DFT results

CrGe (P213) by r²SCAN → calculated density 7.06 g/cm3, ΔE vs. competing phases 60 meV/atom, cohesive energy of the solid 3.62 eV atom⁻¹, DOS at E_F 0.36 per eV per atom
Cs₂AgIBr₂ (Cmc2₁, orthorhombic) by HSEsol → net spin moment 0.00 Bohr magnetons per atom
As₂TeSe₂ (Cm, monoclinic) by r2SCAN+D4 → net spin moment 0.00 Bohr magnetons per atom
CsLuBiF7 (Imma) by HSE06 → calculated band gap 6.43 eV
L21 Ni₂FeGa by PBE → calculated density 8.44 g/cm3, ΔE vs. competing phases 55 meV/atom, cohesive energy of the solid 4.46 eV atom⁻¹, DOS at E_F 0.95 per eV per atom
CsDyS₂ (P6₃/mmc, hexagonal) by r2SCAN+rVV10 → calculated density 5.24 g/cm3, ΔE vs. competing phases -153 meV/atom
LaAcNi₂O₅ (P4/mmm, tetragonal) by r2SCAN+U+rVV10 → volume per atom 12.8 Å^3/atom
α-NaFeO2-type SrHfN₂, compare: structure by PBEsol against the same structure → PBEsol energy above the lower-energy polymorph reported for this attempt -14 meV/atom
PdRhO₄ (Cmmm, orthorhombic) by PBEsol → calculated density 7.23 g/cm3, DOS at E_F 0.67 per eV per atom
LiNi₂Sn (F-43m, cubic) by r²SCAN → net spin moment 0.00 Bohr magnetons per atom
BaGaPbH (P3m1) by r²SCAN → volume per atom 25.2 Å^3/atom
Zr2TiRu3As3 (Amm2) by r²SCAN → ΔE_f -0.89 eV atom⁻¹
AcNi2Sn2 (P21/m) by PBEsol (remark: metallic, and in good metals electrons carry most of the heat) → Debye-averaged speed of sound 2.00 km s⁻¹, max. P-wave velocity V_P over all directions 4.22 km s⁻¹, minimum sound velocity over all directions 1.22 km s⁻¹, Z_ac (polycrystalline) 36.1 MRayl, Cahill's glass limit of the phonon thermal conductivity at 300 K 0.52 W/mK
NaNbO3 (Fd-3m) by r²SCAN → calculated density 3.86 g/cm3, ΔE vs. competing phases 118 meV/atom, cohesive energy of the solid 5.83 eV atom⁻¹; vs lab value: NaNbO3 (perovskite type): density 4.556 g/cm³ (X-ray cell volume)
LaGa₂ (P6/mmm, hexagonal) by r²SCAN → volume per atom 23.9 Å^3/atom; vs lab value: volume 23.72 Å³/atom (293 K, diffraction)
KAuI₃ (P2₁/c, monoclinic) by PBE → ΔE_f -0.67 eV atom⁻¹
Ag3Cu3Au2S4 (R-3m) by r2SCANh → calculated band gap 1.16 eV
TiMn₄BeGa₂ (R3m, rhombohedral) by r²SCAN → net spin moment 0.64 Bohr magnetons per atom
Mn₃FeGeSb (Pmm2, orthorhombic) by r²SCAN (remark: the magnetic order is undecided) → net spin moment 1.01 Bohr magnetons per atom
BaBeTiO4 (P63) by r²SCAN → volume per atom 14.4 Å^3/atom
RbF₃ (R-3m, rhombohedral) by DD-r2SCANH with spin-orbit coupling → difference between the lowest direct and fundamental band gaps (E_dir − E_g) in DD-r2SCANH 0.00 eV
CoAlWO₆ (P312, trigonal) by r²SCAN → net spin moment 0.00 Bohr magnetons per atom
Ba₂BC₂N₂(CN) (Cm, monoclinic) by r²SCAN → calculated direct band gap 1.06 eV
NiSnO₂(OH)₂ (P2₁, monoclinic) by LDA → net spin moment 0.00 Bohr magnetons per atom